Calculated properties

GeTeZr (P4/nmm) by GGA-PBE -> lattice parameter a 3.804 Å, unit-cell edge length c 9.477 Å, D_calc 7.059 g/cc, nearest-neighbor distance averaged over all atoms 2.846 Å [experiment: a = 3.867, c = 8.579 Å (tetragonal ZrSiS-type (PbFCl-type), single crystal, 300 K, single-crystal X-ray diffraction), density = 7.51 g/cm³ (tetragonal, directly measured, not X-ray)]